DFT results

formula & space group & system & theory & remark & result & measured \\
\hline
Ta2WVS8 & Imm2 & at 1.5 GPa & rev-vdW-DF2 & - & computed E_g 0.00 eV & - \\
rhombohedral intermetallic La3Co7Pd2 & R-3m & - & HSE06 hybrid DFT & doubtful & atomic volume 18.1 Å^3/atom & - \\
rhombohedral manganese silicide Mn12Si5 & R32 & - & LAK & - & mean density of states in a window of roughly ±0.4 eV centred on E_F 0.627 states/eV per atom; spin polarisation in the vicinity of the Fermi level -44.44 %; maximum atom-resolved spin moment 3.582 μ_B & - \\
monoclinic zirconium tungsten nitride Zr2W2N3 & C2/m & - & WC & - & mean density of states in a window of roughly ±0.2 eV centred on E_F 0.254 states/eV per atom & - \\
MgSn2PbTe4 & P2/m & on the lattice of MgSn2CdTe4 & BEEF-vdW & doubtful: the gap is so narrow that the bands may be crossed or inverted & computed lowest direct bandgap 0.444 eV & - \\
trigonal scandium tin nitride Sc6Sn2N & P-3m1 & - & SevenNet-0 (machine-learned potential) & - & softest optical mode frequency at q = 0 (negative if unstable) 60.52 cm^-1 & - \\
hexagonal SnIn4C2Se & P-6m2 & - & RPA@r2SCAN & - & heat of formation 0.47 eV/atom & - \\
tetragonal intermetallic TaCo5Al4 & P4/mmm & - & r2SCAN meta-GGA & - & atomic volume 11.8 Å^3/atom & - \\
tetragonal intermetallic SrPd2Pb2 & P4/nmm & - & PET-MAD-S 1.6 (machine-learned potential) & - & heat of formation -0.55 eV/atom & - \\
monoclinic nickel molybdenum silicide NiMo2Si2 & C2/m & +2% axial strain in the [001] direction & DFT-LDA & - & mean density of states in a window of roughly ±0.2 eV centred on E_F 0.487 states/eV per atom & - \\
orthorhombic gadolinium palladium antimonide Gd3Pd6Sb5 & Pmmn & - & PBE+U & - & lattice constant a 4.428 Å; unit-cell parameter b 13.33 Å; c lattice constant 10.21 Å & a = 4.397, b = 13.293 Å (X-ray diffraction, on the paper's own axes) \\
monoclinic C5FeO5 & C2/c & -2.4% (100) biaxial strain & rVV10 & - & atomic volume 14.7 Å^3/atom & unstrained C5FeO5 (C2/c): volume 16.01 Å³/atom (diffraction) \\